{"compound": "calcium fluoride", "space_group": "Fm-3m", "method": "BLYP", "remark": "without LO-TO splitting", "highest zone-center phonon frequency [cm⁻¹]": 303, "experiment": "highest zone-centre phonon 320 cm⁻¹ (fluorite, Raman spectroscopy)"}
{"compound": "rock salt silver monofluoride", "method": "revTPSS", "remark": "without LO-TO splitting", "highest zone-center phonon frequency [cm⁻¹]": 195, "experiment": "zone-centre TO phonon 5.1 THz (NaCl structure)"}